First-principles data

Crystal	Space group	Case	Method	Remark	Result	lab value
BiScSTe$_2$	-	Zn replacing Sc (Zn$_\text{Sc}$) in a sheet, 25% Zn	GGA-PBE	doubtful: the moment doesn't fit the electron count, so bands are partly filled on this k-mesh	total spin magnetic moment of the cell 0.553 μ_B; maximum atom-resolved spin moment 0.060 μ_B	-
KRbSn$_2$O$_3$	R-3m, no. 166	-	GGA-PBEsol	-	mean atomic volume 22.3 Å³ per atom	-
ordered Ge$_{0.25}$Si$_{0.75}$O$_2$	C2/m, no. 12	N replacing O (N$_\text{O}$) (site 1 of 3), 6.25% N	GGA-PBEsol	-	unit-cell parameter a 8.515 angstrom; lattice parameter b 5.487 angstrom; lattice parameter c 4.269 angstrom; ⟨d⟩ from the doped site to its 3 NNs 1.826 angstrom; relative change in volume per atom 0.875 %	-
Pd6Ge2Si	P3	-	GGA-PBEsol	-	DOS within ~0.4 eV of E$_F$ 0.224 states/eV per atom	-
Ga5AlAs6	R3	Si substituting for As (site 3 of 4), 1 in 12	GGA-PBE	-	ΔE$_{sub}$ 1.46 eV	-
ScGaO$_3$(1 0 0) slab	C2/m, no. 12	6.3 Å film	GGA-PBE	-	ionization potential (IP) 6.67 eV	-
KO$_3$Br(11-20) slab	R3m, no. 160	12.1 Å film	PBE+D3(BJ)	-	ionization potential (IP) 6.64 eV	-
ordered Sn$_{0.25}$Si$_{0.25}$Ge$_{0.5}$O$_2$	Imm2, no. 44	-	GGA-PBEsol	-	longitudinal acoustic velocity (polycrystalline average) 8.108 km s⁻¹; v$_t$ (polycrystal) 4.532 km s⁻¹; θ$_D$ from elastic constants 703.9 K	-
BaSrLaRuO$_6$	R3, no. 146	-	GGA-PBEsol	-	density 6.208 g/cm3; mean nearest-neighbour distance 2.128 angstrom; unit-cell parameter a 6.036 angstrom; lattice parameter c 14.27 angstrom; average distance from Ba to its 12 nearest neighbors 3.008 angstrom; average distance from Sr to its 12 nearest neighbors 2.992 angstrom	-
ordered PtGe$_{0.5}$Si$_{0.5}$	Pm, no. 6	-	GGA-PBEsol	-	formation energy -0.62 eV/atom	-
yttrium orthotantalate	P2$_1$, no. 4	neutral Y-site vacancy (V$_\text{Y}$), 24-atom cell	GGA-PBE	-	total spin magnetic moment of the cell 1 μ_B; maximum atom-resolved spin moment 0.355 μ_B	-
Ta$_2$NbC$_3$	Immm, no. 71	-	GGA-PBEsol	-	unit-cell parameter a 3.142 angstrom; lattice parameter b 4.444 angstrom; lattice parameter c 9.427 angstrom; density 12.39 g/cm3; mean nearest-neighbour distance 2.216 angstrom; shortest interatomic contact 2.213 angstrom	-
Sb	-	(0001) film, about 15 Å thick, with Bi for the outermost Sb	GGA-PBEsol	-	vacuum work function 3.74 eV	-
In$_2$GaSb$_3$	Pm, no. 6	-	GGA-PBE	-	incompressibility 39 GPa	-
Cd$_3$SeTe$_2$	P3m1, no. 156	I replacing Se (I$_\text{Se}$) (site 1 of 2), 1 in 6	GGA-PBEsol	-	unit-cell parameter a 4.541 angstrom; lattice parameter c 22.14 angstrom; ⟨d⟩ from the doped site to its 4 NNs 3.062 angstrom; relative change in volume per atom 2.445 %	-
rock-salt strontium monoselenide(1 1 0) slab	Fm-3m, no. 225	11.0 Å film	GGA-PBEsol	-	theoretical lowest direct bandgap 1.645 eV	bulk SrSe (Fm-3m): smallest direct gap = 4.47 eV (single crystal, optical spectra)
CrFeCoSi	F-43m	-	PET-OMat-S (machine-learned potential)	-	mean atomic volume 11.3 Å³ per atom	-
InGa3AsPSb2	Cm	(010) surface, 10.5 Å film	GGA-PBEsol	-	specific surface energy 0.54 J m-2	-
SSb$_2$SeTe	R3m	-	HSE03	-	theoretical band gap 0.82 eV	-
ordered TlGaSe$_{1.5}$Te$_{0.5}$	P3m1, no. 156	Hg replacing Tl (Hg$_\text{Tl}$) (next to 3 Se and 1 Tl), 1 in 8	PBE+D3(BJ)	doubtful	total spin magnetic moment of the cell 0.480 μ_B; maximum atom-resolved spin moment 0.059 μ_B	-
Sb2Se3	Pnma	sheet, 2 layers	LDA	-	cleaving energy 0.37 J m-2	-
ordered Mg$_{0.5}$Zn$_{0.5}$O	P4/mmm, no. 123	-	GGA-PBEsol	-	incompressibility 166 GPa	-
AgCu$_2$	P-3m1, no. 164	Li replacing Ag (Li$_\text{Ag}$), 1 in 9	GGA-PBEsol	doubtful	DOS within ~0.4 eV of E$_F$ 0.301 states/eV per atom	-
nickel sulphide	-	(001) film, about 14 Å thick	GGA-PBEsol	-	unit-cell parameter a 3.291 angstrom; mean nearest-neighbour distance 2.201 angstrom; vertical distance between the top and bottom atoms 12.76 angstrom	-
InAl$_2$N$_3$	P6$_3$mc, no. 186	C replacing N (C$_\text{N}$) (next to 1 Al and 3 In), 1 in 18	GGA-PBEsol	-	ΔE$_{sub}$ 3.72 eV	-
orthorhombic rhodium monogermanide(0 0 1) slab	-	6.5 Å film	GGA-PBE	-	DOS within ~0.2 eV of E$_F$ 0.355 states/eV per atom	-
YTaBr$_7$Cl	P1, no. 1	-	PBE+D3(BJ)	doubtful	harmonic average of the effective mass of holes over crystal directions 1.617 m₀	-
Ba$_3$In$_2$O$_6$	I4/mmm, no. 139	F replacing O (F$_\text{O}$) (next to 1 In), 8.33% F	GGA-PBEsol	-	theoretical energy gap between occupied and unoccupied states 0.000 eV	-
ZrTi$_2$VSi$_4$	Pmmm, no. 47	-	GGA-PBEsol	-	unit-cell parameter a 3.589 angstrom; lattice parameter b 4.297 angstrom; lattice parameter c 7.564 angstrom; density 4.985 g/cm3; mean nearest-neighbour distance 2.570 angstrom; average distance from Zr to its 12 nearest neighbors 2.805 angstrom	-
RuCo$_2$	-	(100) film, about 9 Å thick ({10-12} on the underlying hexagonal axes)	GGA-PBEsol	-	unit-cell parameter a 2.581 angstrom; lattice parameter b 5.914 angstrom; mean nearest-neighbour distance 2.408 angstrom; vertical distance between the top and bottom atoms 7.556 angstrom	-
CoPd(11-20) slab	R-3m, no. 166	4.0 Å film	GGA-PBE	-	net magnetic moment μ 1.17 μ_B/atom	-
nonacobalt octasulfide	I4/mmm, no. 139	-	r²SCAN	-	DOS within ~0.4 eV of E$_F$ 0.409 states/eV per atom	-